B2 TiCo [Pm-3m] by MEAM (force field) -> volume 12.5 Å³ per atom
ScGaGeSiO7 [P1], B dopant on a Ge site, 1-in-4 replacement by MACE-MPA-0 (machine-learned potential) -> substitution energy -0.30 eV
AuAg7 [Pmm2], neutral Ag vacancy (site 1 of 7), 32-atom cell by PBEsol -> mean outward shift of the defect site's first shell of neighbours -0.034 Å, largest shift of a host atom 0.070 Å
Pb2SeTe(11-20) [R-3m], film 8.9 angstroms in thickness by HSE06 -> calculated band gap 1.44 eV; vs experiment: bulk PbSe0.5Te0.5 (alloy, Fm-3m): band gap 0.3 eV (300 K, optical gap)
Na2Cd3S4 [P-43m], neutral Na self-interstitial, 36-atom supercell, elemental reference states by PBE (remark: doubtful: it includes the strain energy of another functional's geometry) -> formation energy 0.06 eV
zinc-blende aluminum nitride by PBE+D3 (remark: doubtful: it includes the strain energy of another functional's geometry) -> formation energy -1.52 eV per atom; vs experiment: AlN (hexagonal, P63mc): formation enthalpy -318 kJ/mol (298 K)
ZrRe2 [P6_3/mmc] by r²SCAN -> calculated band gap 0.00 eV; vs experiment: band gap 0 eV (C14, a metal, no gap)
CsK3F4 [Pm-3m] by PBEsol -> electron effective mass 0.50 electron masses
nickel oxide [R-3m], neutral interstitial F, 28-atom supercell, O-rich conditions by PBEsol (remark: doubtful) -> formation energy 1.50 eV
In2AlN3 [Imm2], neutral interstitial H, 30 atoms per supercell by PBEsol -> largest shift of a host atom 0.174 Å
InGaAsSb [Pmm2], biaxially strained by -1.5% in the (001) plane (tetragonal {001}) by PBEsol -> lattice constant a 4.226 Å, lattice constant b 4.260 Å, lattice constant c 6.217 Å
HfSnO4 [Cmmm], F dopant on an O site (next to 1 Hf and 2 Sn), 1-in-16 replacement by PBEsol -> substitution energy 0.57 eV
PtCuAl4 [P4/mmm] by PBEsol -> formation energy -0.53 eV per atom
Cs4RbCa2As3 [I4/mmm] by AM05 -> volume 38.4 Å³ per atom
HfZrCN(010) [P2_1/m], film 9.7 angstroms in thickness by PBE -> work function 3.23 eV
Li2AuP(0001) [P6_3/mmc], film 3.9 angstroms in thickness by PBEsol -> calculated band gap 0.00 eV
lithium(001) [Fm-3m], film 4.3 angstroms in thickness by r²SCAN -> density of states within about 0.2 eV of the Fermi level 0.561 states/eV per atom
Ge2Sb2Se2S3 [Cm] by PBEsol (remark: doubtful) -> calculated band gap 0.17 eV
Ni8Ge5Si3 [Pm] by PBE -> density of states within about 0.4 eV of the Fermi level 0.313 states/eV per atom
Al3N2As, (100)-oriented slab, ~10 Å thick, indexed on the ordered crystal's axes by PBE -> electron affinity 3.80 eV
Mg2TeS [P-4m2], neutral Mg self-interstitial, 32 atoms per supercell by HSE06 -> calculated widest gap near the Fermi level 1.308 eV, calculated gap between filled and empty levels 0.776 eV
Mo2Se2STe, sheet by PBEsol -> mean distance to the nearest neighbour 2.485 Å, height between the outermost atoms 3.523 Å, lattice constant a 3.292 Å, lattice constant b 5.688 Å, mean distance from S to its 3 nearest neighbours 2.399 Å, mean distance from Se to its 3 nearest neighbours 2.520 Å
Pb6S5Se [C2/m] by MACE-MPA-0 (machine-learned potential) (remark: without LO-TO splitting) -> highest zone-center phonon 205 cm⁻¹
W2MoS3Se3 [Cm], sheet, 1 layer by PBE+D3(BJ) -> mean distance to the nearest neighbour 2.448 Å, height between the outermost atoms 3.434 Å, lattice constant a 3.218 Å, lattice constant b 16.71 Å
TlAlPAs(11-20) [P3m1], film 4.1 angstroms in thickness by HSE06+D3(BJ) -> calculated band gap 2.36 eV
CoB [Pnma], (010) surface, 6.1 Å film by PBEsol (remark: doubtful) -> density of states within about 0.2 eV of the Fermi level 0.384 states/eV per atom
TiNbMo2(010) [Imm2], film 4.4 angstroms in thickness by MACE-MPA-0 (machine-learned potential) -> surface energy 2.18 J/m²
Al4P3N [P-43m] by PBEsol -> bulk modulus 104 GPa
V2WO8 [P2] by LAK -> hole mass (harmonic mean over directions) 1.887 m_e
Hf2CS [R-3m], neutral Hf-on-S antisite, 28-atom cell, from the pure elements by PET-MAD-S 1.6 (machine-learned potential) -> formation energy 8.86 eV
SrCa3O4(010) [C2/m], film 8.6 angstroms in thickness by PBEsol -> electron affinity 1.45 eV
MgInAlO4 [R3m], Si dopant on an Al site, 1-in-4 replacement by PBEsol -> lattice constant a 3.303 Å, lattice constant c 25.18 Å, mean distance from the doped site to its 5 nearest neighbours 1.772 Å, change in volume per atom 1.126 %